Simulation summary

Task: estimate the r2SCAN result for Bi-site Sb (SbBi) in Ga2SnBi2 [I4/mmm, No. 139] (on 1 of 10 sublattice sites).
Answer: density of states within about 0.4 eV of the Fermi level 0.501 states/eV per atom

Q: What does r2SCAN+D3(BJ) give for the (110) surface of RbScO2 [I-42d] (8.4 Å film)?
A: The surface energy is 1.18 J/m².

Task: estimate the r2SCAN result for the (1 0 0) face of SrCu2AsSb [P4/nmm, No. 129] (film 8.8 angstroms in thickness) (remark: doubtful).
Answer: density of states within about 0.2 eV of the Fermi level 0.476 states/eV per atom

Q: What does PBEsol give for SrPbCrReO6 [F-43m, No. 216] (remark: doubtful: the cell and its end members may not have kept one structure)?
A: The energy of mixing from Sr2CrReO6 and Pb2CrReO6 in the Fm-3m structure is -1.003 meV/atom.

Task: estimate the MACE-MPA-0 (machine-learned potential) result for Mn2Fe3Pt2Ni3 [P4mm, No. 99] (remark: not the ground state).
Answer: lowest optical phonon at the zone centre (negative if imaginary) 55.11 cm⁻¹

Task: estimate the HSE06 result for the (0 1 0) face of MnB4 (manganese tetraboride) [Pnnm, No. 58] (film 13.3 angstroms in thickness) (remark: doubtful).
Answer: work function 5.79 eV

Task: estimate the HSE06 result for Au-site Pt (PtAu) in Hf3Co2Au3 [P-62m, No. 189] (on 1 of 9 sublattice sites) (remark: doubtful: it includes the strain energy of another functional's geometry).
Answer: substitution energy -1.22 eV

Task: estimate the r2SCAN result for Ta substituting for Hf (site 1 of 3) in Hf3SnO8 [P2] (1 in 6) (remark: doubtful).
Answer: substitution energy 3.15 eV

Task: estimate the PET-OMAD-S (machine-learned potential) result for orthorhombic BaCu2Se2.
Answer: volume 20.8 Å³ per atom
Measurements on it find a volume of 21.75 Å³/atom (diffraction).

Task: estimate the PBEsol result for the (0 0 1) face of CsBH4 (cesium tetrahydroborate) [F-43m, No. 216] (film 14.4 angstroms in thickness).
Answer: calculated band gap 5.30 eV

Q: What does optB86b-vdW give for In-site Pb (PbIn) (site 1 of 5) in ordered In0.625Ga0.375P [P1, No. 1] (on 1 of 10 sublattice sites)?
A: The calculated widest gap near the Fermi level is 0.420 eV and the calculated gap between filled and empty levels is 0.000 eV.

Task: estimate the PBEsol result for Co5Pd [P4/mmm, No. 123].
Answer: density of states within about 0.2 eV of the Fermi level 1.128 states/eV per atom, spin polarisation near the Fermi level -72.88 %, shear modulus (Hill average) 102.2 GPa, Young's modulus (Hill average) 266.9 GPa, elastic constant C11 394.9 GPa and elastic constant C12 95.12 GPa

Q: What does HSE06 give for La3Te2S [P-3m1, No. 164]?
A: The density of states within about 0.4 eV of the Fermi level is 0.505 states/eV per atom.

Task: estimate the PBEsol result for the (100) surface of Co2NiB [I-4] (8.4 Å film).
Answer: magnetic moment 0.66 μB per atom

Q: What does r2SCAN give for neutral antisite Pt on the Mg sublattice (PtMg) (site 2 of 3) in Mg5Pt6Al [Immm, No. 71] (cell size N_atoms = 24)?
A: The mean outward shift of the defect site's first shell of neighbours is 0.000 Å and the largest shift of a host atom is 0.093 Å.

Task: estimate the PBEsol result for LaPdAg2In4 [R-3m].
Answer: bulk modulus 77 GPa